Formula & Symmetry & System & Functional & Remark & Result & experiment \\
\hline
GeGa$_2$O$_4$ & Ama2 & F on the O site (FO) (site 1 of 3), 1 of 24 replaced & mBEEF & - & calculated widest DOS gap near the Fermi level E$_F$ 3.557 eV; calculated electronic gap between occupied and empty levels 0.000 eV & - \\
Cd2SSe & Cm & neutral Li interstitial, 32-atom cell & vdW-DF3-opt2 & - & calculated widest DOS gap near the Fermi level E$_F$ 0.554 eV; calculated electronic gap between occupied and empty levels 0.000 eV & - \\
RbZn2BO3Cl2 & R32 & Cd substituting for Zn, 7.14% Cd & r2SCAN meta-GGA & - & calculated widest DOS gap near the Fermi level E$_F$ 4.201 eV; calculated electronic gap between occupied and empty levels 4.201 eV & undoped RbZn2BO3Cl2 (R32): optical gap = 6.26 eV (UV absorption) \\
ordered Hf$_{0.5}$Zr$_{0.5}$O$_2$ & I4$_1$md & neutral O vacancy defect (VO) (site 5 of 5), 48-atom supercell & r2SCAN meta-GGA & - & calculated widest DOS gap near the Fermi level E$_F$ 2.950 eV; calculated electronic gap between occupied and empty levels 1.482 eV & - \\
TlBr$_2$I & P6$_3$/mmc & Te on the I site (TeI), 1 of 8 replaced & HSE06 hybrid DFT & doubtful: the run may have ended in a false, metastable or unconverged electronic or spin state & calculated widest DOS gap near the Fermi level E$_F$ 0.994 eV; calculated electronic gap between occupied and empty levels 0.525 eV & - \\
ZnO & F-43m & As substituting for Zn, 1 in 16 & DFT (PBEsol) & - & calculated widest DOS gap near the Fermi level E$_F$ 1.061 eV; calculated electronic gap between occupied and empty levels 0.000 eV & undoped ZnO (zinc blende, F-43m): band gap = 3.27 eV \\
CdBa$_2$S$_3$ & Pnma & Ca on the Ba site (CaBa) (10-fold site), 1 of 16 replaced & HSE06 hybrid DFT & - & calculated widest DOS gap near the Fermi level E$_F$ 3.154 eV; calculated electronic gap between occupied and empty levels 3.154 eV & - \\
Ga$_3$In$_5$P$_4$As$_4$ & Cm & Ru on the Ga site (RuGa) (site 2 of 3), 1 of 6 replaced & HISS & - & calculated widest DOS gap near the Fermi level E$_F$ 0.217 eV; calculated electronic gap between occupied and empty levels 0.000 eV & - \\
Zn2TiO4 & P4322 & Mn substituting for Zn (4-fold site), 1 in 8 & DFT (PBEsol) & - & calculated widest DOS gap near the Fermi level E$_F$ 1.179 eV; calculated electronic gap between occupied and empty levels 1.179 eV & undoped Zn2TiO4 (cubic inverse spinel, Fd-3m): optical gap = 3.56 eV (direct Tauc plot, phase assigned within multiphase powder, diffuse reflectance Tauc plot) \\
InCd$_3$ScO$_6$ & R3m & - & HISS & - & calculated widest DOS gap near the Fermi level E$_F$ 2.575 eV; calculated electronic gap between occupied and empty levels 2.575 eV & - \\
Zn$_3$HgCdTe$_5$ & R3m & Br on the Te site (BrTe) (site 1 of 5), 1 of 20 replaced & r2SCAN+rVV10 & - & calculated widest DOS gap near the Fermi level E$_F$ 0.568 eV; calculated electronic gap between occupied and empty levels 0.000 eV & - \\
cubic SrTiO3 & Pm-3m & Ir substituting for Ti, 1 in 8 & DFT (PBEsol) & - & calculated widest DOS gap near the Fermi level E$_F$ 0.945 eV; calculated electronic gap between occupied and empty levels 0.000 eV & undoped SrTiO3 (perovskite, Pm-3m): band gap = 3.3 eV \\
chalcopyrite AlAgTe$_2$ & - & Ti on the Al site (TiAl), 1 of 8 replaced & HSE06 hybrid DFT & - & calculated widest DOS gap near the Fermi level E$_F$ 1.827 eV; calculated electronic gap between occupied and empty levels 1.827 eV; net spin magnetic moment per cell 1 Bohr magnetons; maximum local spin moment 0.926 Bohr magnetons & undoped AlAgTe2 (I-42d): band gap = 2.3 eV \\
ZrSHBr & - & neutral S-on-Br antisite in a sheet, 48-atom cell & r2SCAN+rVV10 & - & calculated widest DOS gap near the Fermi level E$_F$ 2.452 eV; calculated electronic gap between occupied and empty levels 0.000 eV & - \\
IrFr$_4$O$_4$ & C2/m & neutral O vacancy defect (VO), 36-atom supercell & HISS & not the ground state; doubtful & calculated widest DOS gap near the Fermi level E$_F$ 1.611 eV & - \\
Ag$_6$SrF$_8$ & R$\bar{3}$ & O on the F site (OF) (7-fold site), 1 of 24 replaced & DFT-LDA & - & calculated widest DOS gap near the Fermi level E$_F$ 0.439 eV; calculated electronic gap between occupied and empty levels 0.000 eV & - \\
ZrNiF$_6$ & R$\bar{3}$ & neutral Zr vacancy defect (VZr), 32-atom supercell & HLE16 & doubtful & calculated widest DOS gap near the Fermi level E$_F$ 0.910 eV & - \\
pyrite-type PtN$_2$ & - & - & DFT (PBEsol) & - & calculated widest DOS gap near the Fermi level E$_F$ 1.606 eV; calculated electronic gap between occupied and empty levels 1.606 eV & - \\
MgMoN2 & P63/mmc & Au substituting for Mg, 1 in 8 & r2SCAN meta-GGA & - & calculated widest DOS gap near the Fermi level E$_F$ 0.713 eV; calculated electronic gap between occupied and empty levels 0.000 eV & - \\
SnPb$_4$Se$_5$ & R$\bar{3}$m & - & HSE06 hybrid DFT & - & calculated widest DOS gap near the Fermi level E$_F$ 0.526 eV; calculated electronic gap between occupied and empty levels 0.526 eV & - \\
RbICl & P$\bar{1}$ & - & DFT-LDA & - & calculated widest DOS gap near the Fermi level E$_F$ 1.848 eV; calculated electronic gap between occupied and empty levels 1.848 eV & - \\
CdO & Pmmn & neutral O vacancy defect (VO) (site 1 of 2), 24-atom supercell & HSE06 hybrid DFT & - & calculated widest DOS gap near the Fermi level E$_F$ 0.969 eV; calculated electronic gap between occupied and empty levels 0.969 eV & undoped CdO (Fm-3m): optical gap = 2.3 eV \\
Hg$_2$Cd$_2$MgTe$_5$ & Cm & - & mTASK & - & calculated widest DOS gap near the Fermi level E$_F$ 0.849 eV; calculated electronic gap between occupied and empty levels 0.849 eV & - \\
Al$_4$GaAs$_3$Sb$_2$ & I$\bar{4}$m2 & Ge on the Al site (GeAl) (site 1 of 2), 1 of 20 replaced & HSE06 hybrid DFT & - & calculated widest DOS gap near the Fermi level E$_F$ 1.123 eV; calculated electronic gap between occupied and empty levels 0.000 eV & - \\
Zn$_2$SiO$_4$-V & - & B on the Si site (BSi), 1 of 4 replaced & HSE06 hybrid DFT & - & calculated widest DOS gap near the Fermi level E$_F$ 3.879 eV; calculated electronic gap between occupied and empty levels 0.000 eV & undoped Zn2SiO4 (willemite, R-3): band gap = 5.4 eV \\
ZrSiO4 & I41/amd & - & DFT-LDA & - & calculated widest DOS gap near the Fermi level E$_F$ 4.784 eV; calculated electronic gap between occupied and empty levels 4.784 eV & band gap = 7.1 eV (estimate from synchrotron-excited luminescence spectra) \\
K$_4$OBr$_2$ & I4/mmm & Se on the Br site (SeBr), 1 of 10 replaced & HSE06 hybrid DFT & - & calculated widest DOS gap near the Fermi level E$_F$ 2.132 eV; calculated electronic gap between occupied and empty levels 0.000 eV; net spin magnetic moment per cell 1 Bohr magnetons; maximum local spin moment 0.237 Bohr magnetons & - \\
CsCrSe2 & R-3m & Cl substituting for Se, 1 in 14 & DFT (PBEsol) & - & calculated widest DOS gap near the Fermi level E$_F$ 0.664 eV; calculated electronic gap between occupied and empty levels 0.000 eV & - \\
Mg$_2$SiO$_4$ & P$\bar{3}$m1 & Mn on the Si site (MnSi), 1 of 6 replaced & HISS & - & calculated widest DOS gap near the Fermi level E$_F$ 4.065 eV; calculated electronic gap between occupied and empty levels 4.065 eV; net spin magnetic moment per cell 3 Bohr magnetons; maximum local spin moment 2.590 Bohr magnetons & undoped Mg2SiO4 (forsterite, Pnma): band gap = 8.7 eV (300 K, normal-incidence specular reflectance) \\
Ga$_7$InAs$_2$Sb$_6$ & P1 & - & HSE06 hybrid DFT & - & calculated widest DOS gap near the Fermi level E$_F$ 0.673 eV; calculated electronic gap between occupied and empty levels 0.673 eV & - \\
Mg2GeSiO6 & P21/c & neutral Si-on-Mg antisite, 40-atom cell & LMBJ & - & calculated widest DOS gap near the Fermi level E$_F$ 3.621 eV; calculated electronic gap between occupied and empty levels 1.960 eV & - \\
YRb$_2$CsI$_6$ & R3 & Se on the I site (SeI) (site 1 of 2), 1 of 18 replaced & RS-DDH & doubtful & calculated widest DOS gap near the Fermi level E$_F$ 3.284 eV & - \\